Simulation summary

[GGA-PBEsol] monoclinic VNbGe4 (C2/m, No. 12): N(E) within ~0.2 eV of EF = 0.373 states/eV per atom, shear modulus (VRH average) = 117.4 GPa, Young's modulus (Voigt–Reuss–Hill average) = 279.6 GPa, Poisson's ratio from the Hill-averaged bulk and shear moduli = 0.191, longitudinal wave velocity of the polycrystalline aggregate = 6.224 km/s, transverse sound velocity vt of the polycrystalline aggregate = 3.848 km/s
[LDA] Li2BaTiO4 (I-42m), -0.75% uniaxial strain along [001]: theoretical lowest direct bandgap = 4.736 eV
[r²SCAN] orthorhombic HfSnGe2O8 (Pmmm, No. 47): theoretical lowest direct bandgap = 2.086 eV
[HSE] MgLa2O4 (Imma), on the lattice of MgY2O4: theoretical E_gap = 3.68 eV
[PET-OMat-S (machine-learned potential)] cubic V2MoCr (F-43m, No. 216): V/N = 13.5 Å³ per atom
[SevenNet-0 (machine-learned potential)] monoclinic ordered LiGaSe0.5S1.5 (C2, No. 5): bulk modulus B0 = 36 GPa
[r²SCAN] H-LaBO3 (P2_1/m, No. 11): V/N = 12.8 Å³ per atom; vs lab value: volume 12.86 Å³/atom (diffraction)
[LDA] trigonal Mg3SSe2 (P3m1, No. 156): V/N = 24.2 Å³ per atom
[r²SCAN] TiNbSnC (P-3m1), on the lattice of TiNbGaC: avg. NN distance rNN = 2.301 angstrom, Sn-site bond length averaged over the 12 nearest neighbours = 2.981 angstrom
[r2SCAN-L] orthorhombic InCuHfSe3 (Cmcm, No. 63): harmonic average of the effective mass of holes over crystal directions = 0.241 m_e
[HSE] Sc4Sb2AsTe (Cmmm), on the lattice of Sc4Bi2AsTe: N(E) within ~0.2 eV of EF = 0.302 states/eV per atom
[PET-OMat-S (machine-learned potential)] BeHg2Zn2Te5 (R3m): elastic constant C44 = 16.34 GPa, Poisson's ratio from the Hill-averaged bulk and shear moduli = 0.306, longitudinal wave velocity of the polycrystalline aggregate = 3.165 km/s, transverse sound velocity vt of the polycrystalline aggregate = 1.673 km/s, Debye temperature derived from elastic moduli = 177.3 K
[LDA] rhombohedral V2CGe (R3m, No. 160) (remark: doubtful: it includes the strain energy of another functional's geometry): formation energy = -0.54 eV atom⁻¹
[GGA-PBEsol] tetragonal K5LiO2Po (P4/mmm, No. 123): elastic constant C13 = 15.23 GPa, elastic constant C33 = 31.27 GPa, elastic constant C44 = 4.52 GPa, Poisson's ratio from the Hill-averaged bulk and shear moduli = 0.332, longitudinal wave velocity of the polycrystalline aggregate = 3.366 km/s, transverse sound velocity vt of the polycrystalline aggregate = 1.688 km/s
[GGA-PBEsol] BaCaCdS3 (Cmcm): formation energy = -1.64 eV atom⁻¹
[r2SCAN+D3(BJ)] Ir2SnGeSe8 (P-1): mean Ge–neighbor distance (6 nearest neighbors) = 2.590 angstrom
[mBEEF] rhombohedral LaFeO3, P = 5 GPa: magnetic moment = 0.94 μ_B/atom; vs lab value: LaFeO3 (orthorhombic perovskite, Pnma) at ambient pressure: saturation moment per atom 0.0088 μB (single crystal, in a saturating field, weak ferromagnetic moment of canted antiferromagnet)
[r2SCAN+D3(BJ)-ATM] rhombohedral SrAu2Zn (R-3m, No. 166): formation energy = -0.60 eV atom⁻¹
[HSE] Mg3BeSe4 (P-43m): harmonic average of the effective mass of holes over crystal directions = 0.535 m_e
[GGA-PBEsol] tetragonal K2MgTiTe4 (I-42m, No. 121): harmonic average of the effective mass of holes over crystal directions = 0.764 m_e, shear modulus (VRH average) = 10.60 GPa, Young's modulus (Voigt–Reuss–Hill average) = 27.08 GPa, elastic constant C11 = 31.98 GPa, elastic constant C12 = 12.06 GPa
[BEEF-vdW] orthorhombic Ti3Pt3PbSi2 (Imm2, No. 44): V/N = 18.6 Å³ per atom
[r²SCAN] Al8NP7 (P-4m2), at 3 GPa: a-axis length = 7.477 angstrom, unit-cell edge length c = 5.243 angstrom, density = 2.531 g/cc, avg. NN distance rNN = 2.206 angstrom, minimum distance from Al to its nearest neighbors = 1.969 angstrom, maximum first-shell Al–neighbour separation r_max = 2.359 angstrom
[HSE] CaCu4Sn (F-43m): shear modulus (VRH average) = 48.82 GPa, Young's modulus (Voigt–Reuss–Hill average) = 122.9 GPa, elastic constant C11 = 136.8 GPa, elastic constant C12 = 58.98 GPa, elastic constant C44 = 56.81 GPa, Poisson's ratio from the Hill-averaged bulk and shear moduli = 0.259
[MACE-MPA-0 (machine-learned potential)] LiBaAlSb2 (I-4m2): formation energy = -0.67 eV atom⁻¹